Within HSE06, Pd2Cr (Fmmm) is found to have a density of electronic states g(E) within roughly 0.4 eV on either side of the Fermi level of 0.464 states/eV per atom, a highest Γ-point phonon frequency of the simulation cell of 243.5 1/cm and a maximum local spin moment of 3.631 μB.

Pt5PdAg2 (Amm2) was studied in PBEsol, where its density ρ equals 17.56 g/cm3, its mean NN distance equals 2.705 Å, its unit-cell edge length a equals 4.607 Å, its length of lattice vector b equals 5.508 Å, its c-axis length equals 9.670 Å and its average nearest-neighbor distance around Ag (CN = 12) equals 2.797 Å.

Within LDA, Bi2SrBa3O (Immm) (remark: doubtful: it includes the strain energy of another functional's geometry) is found to have a mixing energy relative to Ba4Bi2O and Sr4Bi2O in the I4/mmm structure of -15.72 meV per atom.

TlRb2Cs2Br5 (C2) was studied in PBEsol, where its polycrystalline transverse sound velocity equals 1.212 km/s and its Debye temperature ΘD from the average sound velocity equals 116.2 K.

InZrSc (P63/mmc) was studied in HSE06, where its compression modulus equals 88 GPa.

Within PBEsol, NbHf3C4 (Pmmm) is found to have a density of electronic states g(E) within roughly 0.2 eV on either side of the Fermi level of 0.220 states/eV per atom, a G_VRH of 203.5 GPa, a VRH Young's modulus of 487.1 GPa, a ν_VRH of 0.197, a longitudinal sound speed in the polycrystalline material of 6.754 km/s and a polycrystalline transverse sound velocity of 4.150 km/s.

TlBa2IO6 (R3) (using the Sr2TlIO6 cell parameters) was studied in RS-DDH, where its calculated electronic band gap equals 3.0 eV.

Cu3SrO4 (P4/mmm) was studied in r2SCAN, where its density of electronic states g(E) within roughly 0.4 eV on either side of the Fermi level equals 0.260 states/eV per atom, its spin polarization near EF equals 17.91 % and its maximum local spin moment equals 0.595 μB.

Ga3Al3B2P8 (R3m) was studied in PBEsol, where its single-crystal elastic constant C13 equals 50.46 GPa, its single-crystal elastic constant C33 equals 216.9 GPa, its single-crystal elastic constant C44 equals 48.29 GPa, its ν_VRH equals 0.258, its calculated Vickers hardness (empirical relation) equals 8.319 GPa and its longitudinal sound speed in the polycrystalline material equals 7.254 km/s.

BiSeI (C2/m) (using the BiSI cell parameters) was studied in LDA, where its calculated electronic band gap equals 0.9 eV. As measured, unstrained BiSeI (Pnma) has a band gap of 1.3 eV (experimental value quoted from Springer Materials).

TaNbTiN3 (Cm) was studied in PBEsol, where its lowest zone-centre optic mode frequency (negative when imaginary) equals 190.0 1/cm, its e-ph coupling constant equals 0.291 and its electronic MFP λe (T = 300 K) equals 5.230 nm. Experimentally, TaNbTiN3 (alloy, Fm-3m) has an electron–phonon coupling constant of 0.61 (by McMillan's formula, McMillan formula from Tc and calorimetric Debye temperature).

ordered Zr0.5Ti0.5Te2 (C2/m) (uniaxial strain ∥ [100]: +2.4%) was studied in r2SCAN+D3(BJ), where its lowest zone-centre optic mode frequency (negative when imaginary) equals 55.72 1/cm.

LuMoO4F (P-1) was studied in r2SCAN, where its E_form equals -3.0 eV atom⁻¹.

Lu2MoO6 (I-42m) was studied in r2SCAN+rVV10, where its E_form equals -3.1 eV atom⁻¹.

Ag2PbO2 (C2/c) (+2.4% biaxial strain in the (010) plane) was studied in PBEsol (remark: without LO-TO splitting), where its highest phonon wavenumber at q = 0 (without LO–TO splitting) equals 471 1/cm.

Within HSE06, CdPbS2 (Pmn21) (at a pressure of 1 GPa) is found to have a calculated electronic band gap of 0.9 eV.